We ran PW91 on tetragonal lithium gallium oxide [P4/mmm, #123] (+1.6% uniaxial strain along [001]) and found that its electron effective mass m* is 0.19 m0.

We ran PBE+D3(BJ) on MgZnO2 [Cm] (remark: doubtful: it includes the strain energy of another functional's geometry) and found that its E_f is -2.06 eV per atom.

We ran LDA on Ca2ZrSnO6 [P4/mmm] and found that its calculated E_g (direct) is 3.780 eV.

When monoclinic Ga2NAs [Cm, #8] (+0.5% biaxial strain in the (001) plane) is calculated with vdW-DF-cx, the cell volume per atom is 17.2 Å^3/atom.

We ran LAK on hexagonal scandium gallium oxide (ScGaO3) [P6_3/mmc, #194] (-1.2% biaxial strain in the (11-20) plane) and found that its calculated VBM–CBM gap is 3.95 eV.

When rhombohedral barium mercury telluride (BaHgTe2) [R-3m, #166] is calculated with PBE, the stiffness matrix element C11 is 32.23 GPa, the stiffness matrix element C12 is 45.01 GPa, the stiffness matrix element C13 is 26.90 GPa, the stiffness matrix element C33 is 48.50 GPa and the stiffness matrix element C44 is -0.89 GPa.

We ran PBE on orthorhombic VSi4C4Sn [Imm2, #44] and found that its cell volume per atom is 13.3 Å^3/atom.

We ran PBE on monoclinic intermetallic Ta2Ru2IrCo3 [C2/m, #12] and found that its mean density of states in a window of roughly ±0.2 eV centred on E_F is 0.956 states/eV per atom.

We ran rSCAN on trigonal gallium aluminum phosphide (Ga3AlP4) [P3m1, #156] (-1% uniaxial strain along [0001]) and found that its cell volume per atom is 20.4 Å^3/atom.

We ran PBEsol on ZnS [P63mc] (+2% biaxial strain in the (0001) plane, other dimensions held) and found that its electron effective mass m* is 0.16 m0. As measured, unstrained ZnS (hexagonal (C6v)) has an electron mass of 0.28 m_e (single crystal).

We ran PBEsol on LuGaO3 [P3m1] (-3.6% biaxial strain in the (0001) plane, other dimensions held) and found that its min. Ga–1NN distance is 1.840 Å and its longest Ga bond length in the first coordination shell is 1.869 Å.

We ran SevenNet-l3i5+D3(BJ) (machine-learned potential) on orthorhombic tantalum niobium antimonide (TaNbSb2) [Imm2, #44] (remark: doubtful: it relaxed to a cell whose proportions differ from the given one's by over 8%) and found that its bulk modulus B_0 is 139 GPa.

We ran PBE+D3(BJ) on alpha-Bi2SeO5 [Aem2, #39] (+1.6% biaxial strain in the (001) plane, other dimensions held) and found that its strain energy E_s is 2.284 meV per atom and its average in-plane stress (tensile positive) is 1.334 GPa.

When Sc3InAl2N6 [Cm] (+0.75% biaxial strain in the (001) plane) is calculated with PBEsol, the frequency of the lowest Γ-point optical mode (negative values denote imaginary frequencies) is 133.7 cm⁻¹.

When a 2D slab of chromium disulfide is calculated with PBE (remark: doubtful), the workfunction is 5.04 eV.

We ran mBJ on monoclinic Ti3SiO8 [C2/m, #12] and found that its calculated E_g (direct) is 2.541 eV.

We ran PBE+D3 on InAlSb2 [R3m] and found that its cell volume per atom is 32.7 Å^3/atom.

We ran RPBE on L11 NiCu [R-3m] (remark: doubtful) and found that its mean density of states in a window of roughly ±0.2 eV centred on E_F is 0.831 states/eV per atom.

When a sheet of MoSSe (-1.5% biaxial strain in its plane) is calculated with GFN1-xTB (tight binding), the calculated E_g (direct) is 1.556 eV.

When L12 PtFe3 [Pm-3m, #221] is calculated with PBEsol, the a-axis lattice constant is 3.667 Å, the mass density is 12.21 g/cm³ and the average nearest-neighbor distance is 2.593 Å. Measurements on it find a = 3.76 Å (cP4).

When Ge2Si [C2/m] (at 4 GPa) is calculated with LDA, the calculated VBM–CBM gap is 0.42 eV.

We ran revTPSS on hexagonal intermetallic NiPd [P-6m2, #187] and found that its cell volume per atom is 12.8 Å^3/atom.

We ran PBEsol on SnGeSeTe [Pmm2] (remark: without LO-TO splitting) and found that its top zone-centre optical mode is 160 cm⁻¹.

When cubic intermetallic MnNi2Al [Fm-3m, #225] is calculated with LDA, the magnetization M is 0.98 μ_B/atom.

We ran r2SCAN on orthorhombic BiMn2Sb2O7 [Cmc2_1, #36] and found that its maximum site-projected spin moment is 4.230 μB.

We ran PBEsol on orthorhombic Sn2Cs2Cl3Br3 [Pmm2, #25] (+1.2% biaxial strain in the (001) plane) and found that its hole conductivity effective mass (directional harmonic mean) is 0.062 m0, its strain energy E_s is 1.034 meV per atom and its average in-plane stress (tensile positive) is 0.401 GPa.

We ran PBEsol on NaCl-type sodium hydride (-1.2% uniaxial strain along [001]) (remark: without LO-TO splitting) and found that its top zone-centre optical mode is 568 cm⁻¹. Measurements on unstrained NaH (Fm-3m) find a highest zone-centre phonon of 500.3 cm⁻¹ (powder, zone-centre TO phonon).

When tetragonal cadmium tin oxide (CdSnO2) [P4mm, #99] (at 1 GPa) is calculated with PBEsol+D3, the calculated E_g (direct) is 0.923 eV.

We ran MACE-MPA-0 (machine-learned potential) on trigonal NiKS6I [P312, #149] (remark: doubtful: it relaxed to a cell whose proportions differ from the given one's by over 8%; without LO-TO splitting) and found that its top zone-centre optical mode is 545 cm⁻¹.

We ran PBE on rhombohedral intermetallic Sr5Al9 [R-3m, #166] (+1% biaxial strain in the (0001) plane) and found that its cell volume per atom is 25.7 Å^3/atom. In the lab, unstrained Sr5Al9 (R-3m) shows a volume of 25.47 Å³/atom (diffraction).

When Pb4Ge3Sn [Pmm2] is calculated with LDA, the cell volume per atom is 32.0 Å^3/atom.

When tetragonal strontium titanium ruthenium oxide (Sr2TiRuO6) [P4/mmm, #123] (at 4.5 GPa) is calculated with HSE06, the maximum site-projected spin moment is 1.432 μB.